Computed values

Formula, Symmetry, Case, experiment, Method, Remark, Result
CoFe, "P3m1, #156", -, "CoFe (ordered CsCl type, Pm-3m): ordered moment = 3.05 μB (for Fe, approximate)", BLYP, -, electronic DOS in a window of about ±0.4 eV centered on the Fermi energy 1.339 states/eV per atom; spin polarization near EF -13.10 %; maximum spin magnetic moment on a single atom 2.257 μ_B
(010) SnS surface, "Pnma, #62", 6.0 Å thick film, "SnS (Pnma): ionisation energy = 4.71 eV (single crystal, 300 K, XPS)", DFT-LDA, -, ionization energy 5.17 eV
HfPtS4, "P2/m, #10", "ultrathin sheet, thickness 1 layer", -, HSE06@PBE, -, calculated VBM–CBM gap 1.54 eV
Mo4S4Se3Te, "Pm, #6", -, -, GFN1-xTB (tight binding), doubtful: it relaxed to a cell whose proportions differ from the given one's by over 8%, calculated largest energy gap near the Fermi level 0.785 eV; calculated energy gap between occupied and unoccupied states 0.785 eV
SrInAl2As, "P3m1, #156", "Pb substitutional on As (PbAs), 1/6 substitution", -, optB86b-vdW, doubtful: it includes the strain energy of another functional's geometry, substitutional energy 1.04 eV
Pd5AlI2, "I4/mmm, #139", -, "a = 4.034, c = 19.469 Å (tetragonal van der Waals layered, single crystal, 101 K, single-crystal X-ray diffraction), density = 8.405 g/cm³ (single crystal, X-ray density, X-ray diffraction)", PBE+D3(BJ), -, unit cell dimension a 4.009 Å; cell length c 19.41 Å; ρ_calc 8.653 g/cm^3; mean nearest-neighbour (NN) spacing 2.699 Å; mean interlayer d-spacing 9.706 Å
WMoN2, "P3m1, #156", "neutral N vacancy defect (VN) (site 4 of 4), 32-atom supercell at -2% equibiaxial strain parallel to (0001), pure elements as reservoirs", -, DFT (PBE), -, E_f 0.92 eV
Cd2ZnS2Se, Imm2, "Br substituting for Se, 1 in 5", -, DFT (PBE), -, calculated largest energy gap near the Fermi level 1.160 eV; calculated energy gap between occupied and unoccupied states 0.000 eV